Simulation summary

r²SCAN gives Al1 Fe8 [R-3] a largest atom-resolved magnetic moment of 2.75 μB, a μ_0M of 2.21 T, a magnitude of the spin polarisation of the Fermi-level density of states of 32 % and an energy gain of the FM state over the most stable alternative spin configuration of 250 meV per magnetic atom.
HSE predicts that Ba1 P2 Sn2 [P42mc] has a computed smallest valence-to-conduction band separation at the same k-point of 1.57 eV and a computed SOC-corrected band gap of 1.37 eV.
HSEsol predicts that Hg27 S26 Se1 [F-43m] has an enthalpy of formation of -0.27 eV/atom.
r2SCAN+rVV10 predicts that the (100) surface of PrCrO3 [Pnma] (remark: 4f levels left out) has an EA (semi-local DFT) of 2.75 eV and a depth of the valence band maximum below the vacuum level in semilocal DFT of 5.22 eV.
HSE06+D3 gives cesium aluminate (CsAlO2) [Fd-3m] a magnetization M of 0.00 μB per atom.
r²SCAN predicts that K2 Mg2 O3 [P21/c] has an enthalpy of formation of -2.18 eV/atom.
r²SCAN predicts that Ga20 O48 Ru1 Sc11 [F222] (remark: the magnetic order is undecided) has a largest atom-resolved magnetic moment of 3.43 μB, a μ_0M of 0.07 T and an energy gain of the FM state over the most stable alternative spin configuration of 0.0 meV per magnetic atom.
RPBE predicts that α-tungsten monoboride(112) surface [I41/amd] (slab: large) has a RPBE ΔE_ads(*O) of -0.61 eV.
r²SCAN predicts that Mn5 Ni8 Sn3 [Pm-3m] has a magnetization M of 1.44 μB per atom.
RPBE gives Cu3 Mg1(10-10) surface [P63/mmc] (slab: large) a RPBE ΔE_ads(*H) of -0.258 eV.
r²SCAN predicts that L21 ScAg2In has a volume per atom of 19.1 A^3/atom. Experimentally, it has a volume of 18.97 Å³/atom (diffraction).
r2SCAN+rVV10 gives La2 Te1 [R-3m] an enthalpy of formation of -1.06 eV/atom.
r²SCAN gives cobalt distannide (CoSn2) [I4/mcm] a bulk modulus B of 105 GPa.
r2SCAN, against HSE06's band edges gives aluminum incorporated on the silicon sublattice (Al_Si) in O6 Si2 Ti1 [C2/c] an acceptor energy level E_A measured from the top of the valence band of 1.58 eV and a trap depth of the deepest defect level, relative to the nearest band edge of 1.58 eV.
r²SCAN gives Rh4 Sb1 Sn1(102) surface [Pmc21] (remark: on the Rh2Sn side of (102), next to Rh) a r2SCAN activation energy for H2O dissociation from the gas phase of 0.36 eV, a r2SCAN H2O* dissociation barrier of 0.92 eV, an E_TS for H2O dissociation in r2SCAN of 0.364 eV and a r²SCAN co-adsorption energy of adjacent H2O fragments of -0.48 eV.
the study of doping limits (r2SCAN+rVV10, against HSE06's band edges) gives Al1 As3 In2 [I-4m2] an n-type doping limit below the CBM of -0.67 eV and an E_F − E_V at the p-type doping limit of -0.44 eV.